Calculated properties

formula & space group & system & theory & remark & result & observed \\
\hline
wurtzite BAs & P6_3mc & - & B3LYP & - & calculated E_gap 2.48 eV & BAs (cubic (zinc blende), F-43m): band gap = 1.82 eV (single crystal, 300 K, UV-visible absorption) \\
LiAg3Br4 & Pm-3m & - & PBEsol & - & hole effective mass mh* harmonically averaged over directions 0.555 m₀; Voigt–Reuss–Hill shear modulus 11.78 GPa; polycrystalline Young's modulus (Hill) 32.60 GPa; frequency of the highest optical mode at Γ in the computed cell 136.8 cm-1; formation energy referenced to the Fm-3m phases of AgBr and LiBr 8.121 meV/atom; νH 0.384 & - \\
TiZr2N3 & P-3m1 & - & PBEsol & - & ΔEf -1.89 eV per atom & - \\
rock-salt RbCl & Fm-3m & - & PBEsol & - & volume 35.0 Å³/atom & volume = 35.63 Å³/atom (diffraction) \\
Na & Im-3m & P = 4 GPa & PBEsol & doubtful & linear CTE α_avg (300 K) 22.98 ppm/K & Na (bcc, Im-3m) at ambient pressure: linear thermal expansion coefficient = 70 10⁻⁶/K (298 K) \\
Ga2AlN3 & P3m1 & (0001) in-plane biaxial strain of +2% & PBE0@PBE & - & calculated smallest direct gap 4.013 eV & Ga2AlN3 (alloy, P63mc): band gap = 4.09 eV (film, photoluminescence peak) \\
CsCl-type ScAg & - & - & PBEsol & - & bulk modulus B0 92 GPa & - \\
PtSnO2 & R-3m & - & PBEsol & doubtful & Fermi velocity averaged over the Fermi surface 4.983 10⁵ m/s & - \\
omeiite (OsAs2) & Pnnm & - & GLLB-SC & - & calculated E_gap 1.22 eV & optical gap = 0.9 eV (300 K, direct) \\
antiperovskite Ni3CdN & - & (001) in-plane biaxial strain of +2% & PBE & - & volume 11.9 Å³/atom & unstrained Ni3CdN (Pm-3m): volume = 11.40 Å³/atom (diffraction) \\
MoTaC2 & P-3m1 & - & PBEsol & - & Debye temperature derived from elastic moduli 626.9 K & - \\
delta′-LiAl3 & - & with the lattice vectors of ScAl3 & PBEsol & - & calculated E_gap 0.00 eV & - \\
NaBiTe2 & R-3m & - & PBEsol & - & volume 32.1 Å³/atom & - \\
ScInN2 & P-4m2 & -1% biaxial strain in the (001) plane & LDA & - & elastic strain energy 1.281 meV/atom; ⟨σ∥⟩ (tension positive) -1.431 GPa & - \\
cubic Li3Bi & - & - & PBEsol & - & bulk modulus B0 30 GPa & - \\
Si2As2O & Cmc21 & - & revPBE & - & hole effective mass mh* harmonically averaged over directions 0.624 m₀ & - \\